DFT results

Formula  Space group  Case  Functional  Calculated energy band gap [eV]  experiment
calcite-type VBO3  #167  under biaxial strain of +0.5% in the (0001) plane  GGA-PBE  0.00  -
ordered W0.5Mo0.5S0.75Se1.25  #156  +1.6% biaxial strain parallel to (0001), zero out-of-plane strain  HSE06@PBE  0.93  -
NaGaO2  P63/mmc  -  HSE06@PBE  2.57  -
ordered Ga0.5Sc0.5N  #187  -  PBE0  2.29  -
α-Si3N4  -  +2.4% axial strain in the [0001] direction  HSE06@PBE  6.29  unstrained Si3N4 (P31c): optical gap = 5.6 eV (powder, diffuse reflectance edge)
Ge11Sn3  #8  -  DFT-LDA  0.00  -
Pb6S5Se  #12  under biaxial strain of +3% in the (001) plane  GGA-PBE  0.22  -
ordered W0.375Mo0.625N  #156  at a pressure of 6 GPa  LDA (VWN)  0.00  -
ordered Hf0.5Zr0.5PBr  -  2D slab  GGA-PBEsol  2.00  -
CdHg5S6  #5  -  GGA-PBE  1.28  -
CsLi3S2  P-3m1  -  r2SCAN meta-GGA  3.09  -
AlSb  #216  +1.6% axial strain in the [110] direction  r²SCAN+rVV10  1.30  unstrained AlSb (sphalerite, F-43m): band gap = 1.58 eV (300 K, indirect)
BiCl3  #221  +2% biaxial strain parallel to (001), zero out-of-plane strain  HSEsol  1.63  -
zinc-blende SiGe  F-43m  -  GGA-PBE  0.56  Si0.5Ge0.5 (alloy, amorphous): optical gap = 1.45 eV (film, hydrogenated a-Si,Ge:H, about 50 at.% Ge, glow discharge, Tauc plot)
Ge6SSe2Te3  #12  -  HSE06@PBE  0.44  -
ZrSiSe  P4/nmm  on the lattice of ZrSiS  GGA-PBE  0.00  -
ordered Ba0.5Sr0.5HfO3  #225  -  GGA-PBE  3.64  -
Cs2CuNbSe4  #70  -  HSEsol  2.53  -
ordered W0.5Mo0.5S2  #187  +2% biaxial strain parallel to (0001), zero out-of-plane strain  GW (G0W0@LDA)  1.12  unstrained W0.5Mo0.5S2 (alloy, P63/mmc): band gap = 1.4 eV (photoluminescence at ambient conditions)
Mg3SeTe2  #44  +2.25% biaxial strain parallel to (010), zero out-of-plane strain  HSE06@PBE  2.77  -
ordered In0.5Al0.5P0.5As0.5  #156  -  GW (G0W0@PBE)  1.97  -
Ni3As  #194  -  AM05  0.00  -
Cs2LiLuCl6  R-3m  -  r2SCAN meta-GGA  5.89  -
KScTi2O6  #123  -  GGA-PBEsol  1.37  -